DFT results

Within PBEsol, the (11$\bar{2}$0) MgHgSeTe surface (No. 156) (slab thickness = 8.9 Å) is found to have an ionisation energy of 5.70 eV.
Within rev-vdW-DF2, a 2D sheet of chromium(III) chloride (CrCl$_3$) (No. 153) (layer number N = 1) is found to have an ionisation energy of 6.77 eV.
When MoS2 (2H monolayer, P63/mmc) is measured, the ionisation energy is 6.02 eV (monolayer, UPS). Within LDA, a sheet of 3R-MoS2 (R3m) (3 layers) (remark: doubtful) is found to have an ionisation energy of 5.36 eV.
Within HSE06@PBE, the (010) Cs$_2$KRbS$_6$ surface (No. 8) (slab thickness = 7.6 Å) is found to have an ionisation energy of 5.03 eV.
The (100) surface of Ag5Cl3Br2 (Immm) (3.9 Å film) was studied in LDA, where its ionisation energy equals 6.51 eV.
A 2D sheet of Janus SnSSe (No. 156) (5L) was studied in r²SCAN (remark: doubtful), where its ionisation energy equals 6.66 eV.
In experiments on SiO2 (amorphous), the ionisation energy is 9.4 eV. The (001) facet of stishovite (silica) (slab thickness = 6.7 Å) was studied in r²SCAN, where its ionisation energy equals 7.18 eV.
the (11$\bar{2}$0) GaBP$_2$ surface (No. 160) (slab thickness = 7.1 Å) was studied in HSE06@PBE, where its ionisation energy equals 5.78 eV.